Calculated properties

Compound & Symmetry & Case & experiment & Theory & Remark & Result \\
\hline
Ni$_5$Sb$_2$ & P$\bar{1}$, No. 2 & - & - & r2SCAN+rVV10 & - & density of states within about 0.4 eV of the Fermi level 0.717 states/eV per atom \\
BaIn$_4$Ge$_2$ & P4$_2$/mnm, No. 136 & (001) facet, film thickness 4.5 Å & - & PET-OMat-S (machine-learned potential) & doubtful & surface energy 0.40 J/m² \\
ScZr$_3$Sn$_2$ & P$\bar{4}$m2, No. 115 & - & - & DFT (PBEsol) & - & density of states within about 0.4 eV of the Fermi level 0.876 states/eV per atom \\
Sr2AuIn3 & Cm & neutral Au vacancy, 24-atom cell & - & HSE06 hybrid DFT & - & density of states within about 0.4 eV of the Fermi level 0.390 states/eV per atom \\
CaGeP$_2$O$_8$ & C2/c, No. 15 & - & - & SOGGA11 & - & calculated widest gap near the Fermi level 5.040 eV; calculated gap between filled and empty levels 5.040 eV \\
VSn$_2$NbS$_8$ & P2/m, No. 10 & $\mathrm{Se_{S}}$ center (site 2 of 4), sublattice concentration 1/16 & - & r2SCAN meta-GGA & - & density of states within about 0.4 eV of the Fermi level 0.179 states/eV per atom; spin polarisation near the Fermi level 77.47 %; net spin moment of the cell 3.991 μB; largest spin moment on one atom 1.624 μB \\
TaZnAl$_2$ & P4/mmm, No. 123 & $\mathrm{Mo_{Ta}}$ center, sublattice concentration 1/8 & - & r2SCAN meta-GGA & - & density of states within about 0.4 eV of the Fermi level 0.415 states/eV per atom \\
Au$_5$Ag$_4$Al & P4/mmm, No. 123 & - & - & HSE06 hybrid DFT & doubtful: it includes the strain energy of another functional's geometry & energy of formation -0.13 eV per atom \\
SrAu5Ga & I-4m2 & - & - & DFT (PBEsol) & - & density of states within about 0.2 eV of the Fermi level 0.312 states/eV per atom \\
MgTiAuAg & F$\bar{4}$3m, No. 216 & - & - & r2SCAN+rVV10 & - & calculated band gap 0.00 eV \\
TiCu$_2$ & Fd$\bar{3}$m, No. 227 & $\mathrm{Mn_{Cu}}$ center, sublattice concentration 1/16 & - & HISS & doubtful & net spin moment of the cell 23.87 μB \\
HfPdNiAl & P-3m1 & neutral Al interstitial, 32-atom cell & - & rev-vdW-DF2 & - & density of states within about 0.4 eV of the Fermi level 0.509 states/eV per atom \\
Mg$_6$Ag$_2$Ga & P$\bar{3}$m1, No. 164 & neutral $\mathrm{Ag_{Mg}}$ center (next to 4 Ag, 3 Ga and 7 Mg), relative to the pure elements, supercell of 36 atoms & - & r2SCAN meta-GGA & - & defect formation energy 0.36 eV \\
ordered In$_{0.6}$Al$_{0.4}$Sb & Cm, No. 8 & neutral $\mathrm{Al_{In}}$ center (site 1 of 2), relative to the pure elements, supercell of 30 atoms & - & SevenNet-0 (machine-learned potential) & - & defect formation energy -0.11 eV \\
Ta3Ir2PdGaIn2 & Amm2 & - & - & r2SCAN meta-GGA & - & volume 16.7 Å³ per atom \\
Nb$_2$PtSi$_2$ & P4/mbm, No. 127 & $\mathrm{Co_{Pt}}$ center, sublattice concentration 1/6 & - & r2SCAN+rVV10 & - & substitution energy 0.86 eV \\
HfSn2SiO8 & I-4m2 & Ga substituting for Si, 1 in 4 & - & r2SCAN-L & - & net spin moment of the cell 1 μB; largest spin moment on one atom 0.077 μB \\
CaLaCo4As4 & P4/mmm & (101) surface, 3.7 Å film & - & PBEsol+DMFT & - & largest lasting moment of a d shell in the paramagnet 0.682 μB; largest instantaneous moment of a d shell 1.515 μB; mass enhancement of the quasiparticles 1.950 \\
Zr$_2$VS$_4$Te$_2$ & Cm, No. 8 & 2D slab, number of layers: 2 & - & rVV10 & - & density of states within about 0.2 eV of the Fermi level 0.477 states/eV per atom; spin polarisation near the Fermi level 78.95 %; largest spin moment on one atom 1.216 μB \\
W3Mo5 & Im-3m & neutral C interstitial, 32-atom cell & - & r2SCAN meta-GGA & - & density of states within about 0.4 eV of the Fermi level 0.567 states/eV per atom \\
Sc$_3$SnO & P4/mbm, No. 127 & (100) facet, film thickness 12.3 Å & - & r2SCAN+rVV10 & - & calculated band gap 0.00 eV \\
Ca$_2$GeP$_2$ & Cmc2$_1$, No. 36 & (100) facet, film thickness 5.7 Å & - & PBEsol+D3(BJ) & - & work function 3.39 eV \\
Ti$_5$Ru$_3$ & P4/mmm, No. 123 & (110) facet, film thickness 8.6 Å & - & HSE06 hybrid DFT & - & work function 4.40 eV \\
ScNi$_2$Sb & P6$_3$/mmc, No. 194 & - & - & DFT-LDA & - & calculated band gap 0.00 eV \\
Ir$_3$Pt & R$\bar{3}$m, No. 166 & (11$\bar{2}$0) facet, film thickness 6.8 Å & - & HSE03 & - & density of states within about 0.2 eV of the Fermi level 0.967 states/eV per atom \\
Cd$_6$STe$_5$ & P3m1, No. 156 & neutral $\mathrm{F_{i}}$ center, relative to the pure elements, supercell of 36 atoms & - & HSE06 hybrid DFT & doubtful: it includes the strain energy of another functional's geometry & defect formation energy -1.41 eV \\
Zr$_5$P$_2$S$_4$ & R$\bar{3}$m, No. 166 & neutral $\mathrm{V_{S}}$ center (6-fold site), 33-site supercell & - & r2SCAN+D3(BJ)-ATM & - & density of states within about 0.4 eV of the Fermi level 0.437 states/eV per atom \\
Sc$_3$HfAl$_8$ & R3m, No. 160 & $\mathrm{Y_{Sc}}$ center (next to 12 Al, 1 Hf and 3 Sc), sublattice concentration 1/12 & - & HSE06 hybrid DFT & - & substitution energy -0.08 eV \\
PbSbO2I & Cmcm & (100) surface, 8.6 Å film & bulk PbSbO2I (alloy, I4/mmm): band gap = 2.48 eV (UV/Vis diffuse reflectance) & HSE06 hybrid DFT & - & calculated band gap 2.21 eV \\
Ti$_2$TaSn & P4$_2$/mmc, No. 131 & neutral $\mathrm{V_{Ta}}$ center, relative to the pure elements, supercell of 32 atoms & - & PET-OMAD-S (machine-learned potential) & - & defect formation energy 1.42 eV \\
tetragonal CsAgCl$_2$ & - & (100) facet, film thickness 9.9 Å & - & r2SCAN meta-GGA & - & electron affinity 2.61 eV \\
RuAl$_8$ & - & slab model of the (100) surface, thickness ≈ 13 Å, indexed as {110} in the underlying cubic cell, Co substituted for the outermost Al & - & HISS & - & density of states within about 0.2 eV of the Fermi level 0.337 states/eV per atom; spin polarisation near the Fermi level 6.76 %; largest spin moment on one atom 2.024 μB \\